First-principles data

C6H6Se6 [P2_1/c, No. 14], on the lattice of C6H6S6 by r²SCAN+D3(BJ) → harmonic mean of the directional hole effective masses 1.424 m₀
PbHgSe2 [P3m1, No. 156] by mTASK → harmonic mean of the directional hole effective masses 0.903 m₀
C4H8N2O4 [C2/m, No. 12], +1.2% shear strain between [100] and [010] by OFR2 (remark: doubtful) → harmonic mean of the directional hole effective masses 5.763 m₀
Cs2PbF6 [Fm-3m] by LDA (remark: doubtful) → harmonic mean of the directional hole effective masses 6.355 m₀
C2H6Zn [P2_1/c, No. 14] by r²SCAN+D3(BJ) (remark: doubtful) → harmonic mean of the directional hole effective masses 2.455 m₀
Na4CsH5 [R-3m, No. 166] by r2SCAN → harmonic mean of the directional hole effective masses 1.491 m₀
CaBSbO5 [P3121] by LAK (remark: doubtful) → harmonic mean of the directional hole effective masses 1.743 m₀
Na2LaYSe4 [P2/m, No. 10] by r²SCAN-L → harmonic mean of the directional hole effective masses 0.619 m₀
tetragonal LaVO4 [I41/amd] by PBEsol (remark: doubtful) → harmonic mean of the directional hole effective masses 1.481 m₀
WSe2 [P-6m2], -3% biaxial strain in the (0001) plane by rev-vdW-DF2 → harmonic mean of the directional hole effective masses 0.656 m₀, E_strain 28.14 meV per atom, mean in-plane stress σ_∥ (positive = tensile) -7.373 GPa [measured: WSe2 (monolayer, P63/mmc): hole mass 0.45 m_e (monolayer, temperature dependence of Shubnikov-de Haas oscillation amplitude)]
Ca4PbBi2O2 [Pmm2, No. 25] by PBEsol (remark: doubtful) → harmonic mean of the directional hole effective masses 0.490 m₀
C5H12Cl2N2Pd [P2_12_12_1, No. 19], at 4.5 GPa by rVV10 (remark: doubtful: two programs disagree under rVV10) → harmonic mean of the directional hole effective masses 3.986 m₀
CdPbCl6 [R-3] by GLLB-SC (remark: doubtful) → harmonic mean of the directional hole effective masses 2.162 m₀
InAl3PSb3 [R3m] by LDA → harmonic mean of the directional hole effective masses 0.163 m₀
C44H34N2O6 [P-1, No. 2] by rVV10 (remark: doubtful) → harmonic mean of the directional hole effective masses 2.667 m₀
Bi2SbGaS6 [R3m, No. 160], at 6 GPa by r²SCAN+D4 (remark: doubtful: the gap is so narrow that the bands may be inverted) → harmonic mean of the directional hole effective masses 0.272 m₀
C6Al2Cl10N2S4 [P-1], at 2 GPa by PBEsol+D3(BJ) → harmonic mean of the directional hole effective masses 3.116 m₀
wurtzite InP [P63mc], +2.25% shear strain between [0001] and [1-100] by vdW-DF-cx → harmonic mean of the directional hole effective masses 0.126 m₀, E_strain 1.003 meV per atom, shear stress σ_s 0.549 GPa [measured: InP (P63mc): hole mass 0.25 m_e (nanostructure, in the basal plane, magneto-photoluminescence up to 29 T)]
ZnGaF5 [Immm, No. 71], +3% uniaxial strain along [100] by r2SCAN → harmonic mean of the directional hole effective masses 1.780 m₀, σ_uniaxial (tensile > 0) 5.841 GPa
Ge3Si [C2/m, No. 12], +1% uniaxial strain along [100] by r2SCAN → harmonic mean of the directional hole effective masses 0.107 m₀
CsAs4N3O6 [P6/mmm, No. 191] by r²SCAN+D3(BJ) → harmonic mean of the directional hole effective masses 2.283 m₀, median of the optical transition energies 7.989 eV
C10H2Br2O2S2 [C2/c, No. 15] by rVV10 → harmonic mean of the directional hole effective masses 1.726 m₀
Hf2SnSiO8 [Cmm2] by r2SCAN → harmonic mean of the directional hole effective masses 1.950 m₀
C8H6N2O2Se4 [P-1, No. 2] by rVV10 → harmonic mean of the directional hole effective masses 0.396 m₀, G_H 5.81 GPa, Young's modulus (Voigt–Reuss–Hill average) 15.46 GPa, polycrystalline Poisson's ratio ν (Hill average) 0.329
Al2TiO5 (dialuminium titanium pentaoxide) [Pnnm, No. 58], at 5 GPa by MS2 (remark: doubtful) → harmonic mean of the directional hole effective masses 3.589 m₀
keatite (silicon(IV) oxide), +1.2% shear strain between [001] and [110] by PBEsol (remark: doubtful) → harmonic mean of the directional hole effective masses 3.223 m₀
Zn2Sc3AlO8 [R-3m, No. 166] by PBEsol → harmonic mean of the directional hole effective masses 0.973 m₀
Rb2LiScH6 [Fm-3m, No. 225] by PBEsol (remark: doubtful) → harmonic mean of the directional hole effective masses 1.844 m₀
Ga3AlSe2S2 [P3m1] by r2SCAN → harmonic mean of the directional hole effective masses 0.535 m₀
HfSnPtS6 [P3m1, No. 156], on the lattice of HfSnPtSe6 by rev-vdW-DF2 → harmonic mean of the directional hole effective masses 1.948 m₀
NaLiBeGeSe4 [I-4, No. 82], +0.5% uniaxial strain along [001] by PBEsol → harmonic mean of the directional hole effective masses 0.643 m₀, E_strain 0.019 meV per atom, σ_uniaxial (tensile > 0) 0.064 GPa
InGaS3 [Cmc21], +2.4% biaxial strain in the (010) plane, other dimensions held by rev-vdW-DF2 → harmonic mean of the directional hole effective masses 0.826 m₀, E_strain 10.00 meV per atom, mean in-plane stress σ_∥ (positive = tensile) 2.974 GPa